Computed values

Within SCAN, orthorhombic ZrTiTa$_2$N$_4$ (space group Pmm2, no. 25) (+2% biaxial strain in the (001) plane) is found to have an electronic density of states near the Fermi level (within about 0.2 eV) of 0.337 states/eV per atom, a ΔE vs. the undeformed cell of 17.00 meV atom⁻¹ and an average in-plane stress (σ$_{xx}$ + σ$_{yy}$)/2 (tensile > 0) of 12.66 GPa.
monoclinic SnAu$_2$SbBi$_2$ (space group Cm, no. 8) was studied in HSE06 (remark: doubtful: it relaxed to a cell whose proportions differ from the given one's by over 8%), where its E$_{form}$ equals 0.00 eV/atom.
Within PBEsol, hexagonal Ta$_6$FeP$_2$ (space group P$\bar{6}$2m, no. 189) is found to have a mean atomic volume of 15.4 Å³ per atom.
monoclinic Cr$_3$WB$_4$ (space group Pc, no. 7) (-1.2% biaxial strain in the (001) plane) was studied in r2SCAN, where its a-axis lattice constant equals 4.149 Å, its unit-cell parameter b equals 4.150 Å, its unit-cell parameter c equals 8.328 Å, its mass density equals 9.162 g cm⁻³, its mean NN distance equals 1.973 Å and its minimum first-shell coordination distance d$_{min}$ of W equals 2.195 Å.
Within HSE06, In2S3 (space group R-3c) (+0.5% uniaxial strain along [11-20]) is found to have a mean atomic volume of 22.1 Å³ per atom. Measurements on unstrained In2S3 (R-3c) find a volume of 21.83 Å³/atom (diffraction).
Within r2SCAN-L, Cs2Zn3Cd5P2As4 (space group Fmm2) (remark: doubtful: it includes the strain energy of another functional's geometry) is found to have an E$_{form}$ of -0.31 eV/atom.
trigonal Ti$_2$W$_7$ (space group P$\bar{3}$m1, no. 164) (+3.6% uniaxial strain along [1-100]) was studied in r2SCAN, where its average lateral strain equals -1.218 %.
Within PBEsol, tetragonal MnCu$_4$Hg$_5$ (space group P4/mmm, no. 123) (+2.4% biaxial strain in the (001) plane, other dimensions held) (remark: doubtful) is found to have a ΔE vs. the undeformed cell of 11.27 meV atom⁻¹.
Within HSE06+D3(BJ), trigonal Sn$_4$TeS$_7$ (space group P3m1, no. 156) (+3% biaxial strain in the (0001) plane, other dimensions held) is found to have an electron band mass of 0.48 m_e.
Within PET-OMat-S (machine-learned potential), cubic Nb$_2$MoNi (space group Fm$\bar{3}$m, no. 225) is found to have a min. optical phonon freq. at Γ (imag. as negative) of 155.4 1/cm.
rhombohedral In$_4$Al$_3$P$_5$As$_2$ (space group R3m, no. 160) (at 2 GPa) was studied in HSE06, where its calculated bandgap energy equals 1.76 eV.
Within PET-MAD-S 1.6 (machine-learned potential), monoclinic Cu$_2$CdSiS$_3$Te (space group Cm, no. 8) is found to have a bulk modulus B of 68 GPa.
monoclinic SrCaSnPbTe$_4$ (space group P2/m, no. 10) (+1% uniaxial strain along [010]) was studied in MVS, where its directionally averaged hole effective mass (harmonic mean) equals 0.333 m_e.
Within r2SCAN, rhombohedral MnB$_2$SiO$_6$ (space group R$\bar{3}$, no. 148) is found to have an E$_{form}$ of -2.58 eV/atom.
Within PBEsol, monoclinic Mn$_3$Au$_{11}$ (space group C2/m, no. 12) is found to have a calculated bandgap energy of 0.00 eV.
orthorhombic Al$_2$TaNbO$_8$ (space group Pnc2, no. 30) (at 12 GPa) was studied in PBE0@PBE, where its calculated bandgap energy equals 5.83 eV.
WC-type MoC was studied in BEEF-vdW, where its mean atomic volume equals 10.4 Å³ per atom.
tetragonal WFe$_2$Pt (space group I$\bar{4}$m2, no. 119) was studied in PBEsol+DMFT, where its largest persistent d-electron local moment in the paramagnet equals 1.250 μ_B, its largest instantaneous d-shell magnetic moment equals 2.101 μ_B and its quasiparticle mass enhancement factor m*/m$_b$ equals 2.355.
monoclinic Mo$_3$SSe$_5$ (space group Cm, no. 8) (+1.5% biaxial strain in the (001) plane) was studied in r2SCAN+D3(BJ), where its directionally averaged hole effective mass (harmonic mean) equals 0.898 m_e, its ΔE vs. the undeformed cell equals 3.016 meV atom⁻¹ and its average in-plane stress (σ$_{xx}$ + σ$_{yy}$)/2 (tensile > 0) equals 1.708 GPa.
rhombohedral GeIrF$_6$ (space group R$\bar{3}$, no. 148) was studied in PBEsol, where its mean atomic volume equals 13.4 Å³ per atom.
orthorhombic Pd$_2$CdAuZn (space group Cmcm, no. 63) was studied in r2SCAN, where its mass density equals 12.26 g cm⁻³, its mean NN distance equals 2.699 Å, its a-axis lattice constant equals 4.114 Å, its unit-cell parameter b equals 18.67 Å, its unit-cell parameter c equals 4.145 Å and its mean bond length between the Cd site and its 12 nearest neighbours equals 2.935 Å.
rhombohedral Nb$_4$TiC$_5$ (space group R$\bar{3}$m, no. 166) was studied in HSE06, where its electronic density of states near the Fermi level (within about 0.2 eV) equals 0.235 states/eV per atom.
rhombohedral InGaSTe (space group R3m, no. 160) was studied in HSE06+D3(BJ), where its calculated E$_g$^dir equals 1.359 eV.
Within PBEsol, tetragonal RuCoAl$_2$ (space group P4/mmm, no. 123) is found to have an E$_{form}$ of -0.64 eV/atom.
Within r2SCAN+D3(BJ), orthorhombic K$_2$CuC$_2$O$_6$ (space group Fdd2, no. 43) (at 3 GPa) (remark: doubtful) is found to have an electron band mass of 9.21 m_e.
triclinic C$_6$H$_8$Al$_2$O$_4$ (space group P$\bar{1}$, no. 2) (at 1.5 GPa) was studied in rVV10, where its a-axis lattice constant equals 4.960 Å, its unit-cell parameter b equals 4.948 Å, its unit-cell parameter c equals 7.799 Å, its mass density equals 1.792 g cm⁻³, its mean NN distance equals 1.156 Å and its minimum first-shell coordination distance d$_{min}$ of Al equals 1.753 Å.
Within r2SCANh, triclinic ZnInGaSe$_3$Te (space group P1, no. 1) (P1 order with 50% unlike pairs) is found to have a calculated bandgap energy of 1.74 eV.
tetragonal Hf$_7$Mo (space group P4/mmm, no. 123) was studied in SevenNet-0 (machine-learned potential), where its second-order elastic constant C$_{11}$ equals 129.5 GPa, its second-order elastic constant C$_{12}$ equals 110.2 GPa, its second-order elastic constant C$_{13}$ equals 95.98 GPa, its second-order elastic constant C$_{33}$ equals 86.47 GPa and its second-order elastic constant C$_{44}$ equals 0.02 GPa.
Within PBEsol, trigonal ZrTaNb (space group P3m1, no. 156) (-2.4% biaxial strain in the (0001) plane) is found to have a calculated bandgap energy of 0.00 eV.
Within r2SCAN+D3(BJ), monoclinic C$_2$N$_4$O$_4$S$_3$ (space group C2/c, no. 15) is found to have a mean atomic volume of 14.9 Å³ per atom. Measurements on it find a volume of 15.61 Å³/atom (293 K, diffraction).
CaGa2S4 (space group I422) was studied in PBEsol, where its electron band mass equals 0.36 m_e.
MoP2 (space group Cmc21) was studied in LDA, where its mean atomic volume equals 14.3 Å³ per atom.